Compound	Symmetry	System	Functional	Remark	Result	observed
Rh<sub>3</sub>Ti<sub>5</sub>	Im-3m	-	HSE06	-	D(E) averaged from about 0.4 eV below to about 0.4 eV above E<sub>F</sub> 0.838 states/eV per atom	-
Al<sub>2</sub>O<sub>4</sub>Sr	Ama2	-	r²SCAN+D3(BJ)	doubtful: it includes the strain energy of another functional's geometry	heat of formation -3.3 eV per atom	Al2O4Sr (P21): formation enthalpy = -2325 kJ/mol (298 K, Barin's thermochemical tables)
CGe<sub>2</sub>La<sub>2</sub>NZn<sub>4</sub>	C2/m	-	optPBE-vdW	-	D(E) averaged from about 0.4 eV below to about 0.4 eV above E<sub>F</sub> 0.271 states/eV per atom; ΔE<sub>mix</sub> vs. Cmcm LaZn<sub>2</sub>GeN and Cmcm LaZn<sub>2</sub>GeC -9.029 meV/atom	-
scheelite-type ScVO4	I41/a	Na substituting for Sc, 1 in 4	HSE12	-	calculated energy separation between the highest filled and lowest empty states 1.994 eV; net spin magnetic moment per cell 2 μ_B; highest spin magnetic moment among all atomic sites 0.688 μ_B	-
Al<sub>7</sub>As<sub>3</sub>P<sub>4</sub>	Cm	neutral aluminum vacancy (site 4 of 7), 42-atom cell	r²SCAN+D3(BJ)-ATM	-	calculated largest energy gap near the Fermi level 1.160 eV; calculated energy separation between the highest filled and lowest empty states 0.199 eV	-
Ca<sub>3</sub>Sn	P6<sub>3</sub>/m	(10-11) face, 12.4 Å film	r²SCAN	-	surface formation energy 0.8 J m⁻²	-
ClN<sub>2</sub>Sr<sub>2</sub>	C2/c	neutral nitrogen vacancy, 30-atom cell, from the pure elements	HSE06	doubtful: it includes the strain energy of another functional's geometry	energy of formation 0.3 eV	-
AuNi<sub>5</sub>Te<sub>8</sub>	I-4m2	platinum-on-nickel substitution (4-fold site), 1 in 10	HISS	-	D(E) averaged from about 0.4 eV below to about 0.4 eV above E<sub>F</sub> 0.418 states/eV per atom	-
As<sub>2</sub>Sc<sub>3</sub>Se	C2/m	tin-on-arsenic substitution, 1 in 10	PBEsol	-	D(E) averaged from about 0.4 eV below to about 0.4 eV above E<sub>F</sub> 0.295 states/eV per atom	-
MoN<sub>3</sub>Ta<sub>2</sub>	P-62m	-	HSE06	-	calculated energy gap 0.0 eV	-
Pb<sub>5</sub>SnTe<sub>6</sub>	C2/m	(010) face, 13.6 Å film	r²SCAN	-	mean nearest-neighbor separation 3.060 Å; extent of the slab's atomic coordinates along the surface normal 11.73 Å; minimum atomic pair distance r<sub>min</sub> 2.987 Å	-
Ba<sub>2</sub>LaNbO<sub>6</sub>	C2/m	lead-on-niobium substitution, 1 in 4	LDA	doubtful: it includes the strain energy of another functional's geometry	substitutional energy 8.7 eV	-
rutile O<sub>2</sub>Ti	-	nickel-on-titanium substitution, 1 in 16	HSE06	doubtful	calculated largest energy gap near the Fermi level 1.880 eV	undoped O2Ti (rutile, P42/mnm): band gap = 3.1 eV (bulk)
CrB-type ScSi	Cmcm	(100) surface, 7.9 Å film	r²SCAN	-	mean nearest-neighbor separation 2.569 Å; extent of the slab's atomic coordinates along the surface normal 6.071 Å; minimum atomic pair distance r<sub>min</sub> 2.345 Å	-
GaHf<sub>2</sub>Pt<sub>9</sub>	P4/mmm	neutral platinum vacancy (site 2 of 4), 24-atom cell, from the pure elements	HSE06	doubtful: it includes the strain energy of another functional's geometry	energy of formation 2.3 eV	-
Ba<sub>3</sub>Mn<sub>2</sub>O<sub>9</sub>W	P-3m1	neutral manganese vacancy, 30-atom cell	SCAN0	-	net spin magnetic moment per cell 9 μ_B; highest spin magnetic moment among all atomic sites 3.008 μ_B	-
GeNiPd	P4/nmm	molybdenum-on-palladium substitution, 12.5% Mo	PBEsol	-	D(E) averaged from about 0.4 eV below to about 0.4 eV above E<sub>F</sub> 0.405 states/eV per atom	-
Pt<sub>6</sub>SiY<sub>2</sub>	C2/m	(110) face, 9.5 Å film	r²SCAN	-	E<sub>vac</sub> − E<sub>F</sub> 3.8 eV	-
In<sub>3</sub>Sn	Pm-3m	(111) face, 10.8 Å film	HISS	-	E<sub>vac</sub> − E<sub>F</sub> 3.8 eV	-
Ba<sub>3</sub>Cu<sub>2</sub>O<sub>5</sub>	Immm	(010) face, 6.1 Å film	HSE06	doubtful: it includes the strain energy of another functional's geometry	surface formation energy 0.7 J m⁻²	-
FePt<sub>8</sub>	I4/mmm	(110) face, 11.7 Å film	MACE-MPA-0 (machine-learned potential)	-	surface formation energy 1.9 J m⁻²	-
Al<sub>2</sub>Ga<sub>6</sub>N<sub>7</sub>P	P3m1	arsenic-on-nitrogen substitution (site 3 of 7), 3.57% As	PBEsol	-	D(E) averaged from about 0.4 eV below to about 0.4 eV above E<sub>F</sub> 0.046 states/eV per atom	-
In2Al2NP3	Pmm2	Ge substituting for P (site 1 of 2), 1 in 12	HSE06	-	calculated energy separation between the highest filled and lowest empty states 0.000 eV	-
PtS<sub>6</sub>Sn<sub>2</sub>	C2/m	isolated sheet, 1 layer	optB86b-vdW	-	VBM depth below vacuum 6.4 eV	-
Al<sub>2</sub>Ta<sub>3</sub>	P4/mbm	(101) face, 10.8 Å film	r²SCAN	-	E<sub>vac</sub> − E<sub>F</sub> 3.9 eV	-
GaP	P42/mnm	(001) surface, 3.8 Å film	HSE12	-	calculated energy gap 3.2 eV	bulk GaP (sphalerite, F-43m): band gap = 2.24 eV (298 K)
GaInTe<sub>2</sub>	P-3m1	-	rVV10	-	heat of formation -0.3 eV per atom	-
AlO<sub>3</sub>V	P2<sub>1</sub>/m	(110) face, 10.4 Å film	HSE06	not the ground state	mean nearest-neighbor separation 1.804 Å; extent of the slab's atomic coordinates along the surface normal 9.899 Å; minimum atomic pair distance r<sub>min</sub> 1.685 Å	-
gamma-CuTi-type AgTi	-	cadmium-on-silver substitution, 1 in 16	HSE06	-	D(E) averaged from about 0.4 eV below to about 0.4 eV above E<sub>F</sub> 0.342 states/eV per atom	-
Na<sub>2</sub>RbSe<sub>4</sub>Ta	I-42m	-	PBEsol	-	heat of formation -1.0 eV per atom	-
Ni3Ag5Au4In4	P-43m	-	HSE06	-	D(E) averaged from about 0.4 eV below to about 0.4 eV above E<sub>F</sub> 0.286 states/eV per atom	-
KLi2SbSe4	I-42m	(100) surface, 3.5 Å film	r²SCAN	-	VBM depth below vacuum 6.0 eV	-